Computed values

HSE06 hybrid DFT run on Sr2SbBr (R-3m) finished: calculated band gap = 1.6 eV
HSE06 hybrid DFT run on Mo4Nd2O15 (P-1) (remark: 4f levels left out) finished: calculated band gap = 4.8 eV
DD-r2SCANH with spin-orbit coupling run on Hf2Ba3O7 (I4/mmm) finished: calculated band gap = 6.2 eV
TASK run on ferroelectric lithium metatantalate finished: calculated band gap = 5.0 eV [experimental value: band gap 4.8 eV (powder, UV-vis diffuse reflectance)]
r2SCAN meta-GGA run on cobalt monotelluride (P6_3/mmc), non-spin-polarized finished: calculated band gap = 0.0 eV
G0W0 with spin-orbit coupling run on antimony oxysulfide (P4/nmm) finished: calculated band gap = 0.2 eV
r2SCAN meta-GGA run on Y4BaSi5O17 (P2_1/m) finished: calculated band gap = 5.6 eV
HSE06 hybrid DFT run on Zn2Te3O8 (C2/c) finished: calculated band gap = 4.8 eV [experimental value: band gap 3.75 eV (single crystal, optical absorption)]
r2SCAN+D4 run on BiSb2Te3 (P-3m1) finished: calculated band gap = 0.0 eV
HSE06 hybrid DFT run on hübnerite (manganese tungsten oxide) finished: calculated band gap = 3.1 eV
HSE06 hybrid DFT run on delafossite-type CuNdO2 (remark: 4f levels left out) finished: calculated band gap = 3.8 eV [experimental value: optical gap 3.14 eV (powder)]
HSE06 hybrid DFT run on Zn3BeSe4 (P-43m) finished: calculated band gap = 3.0 eV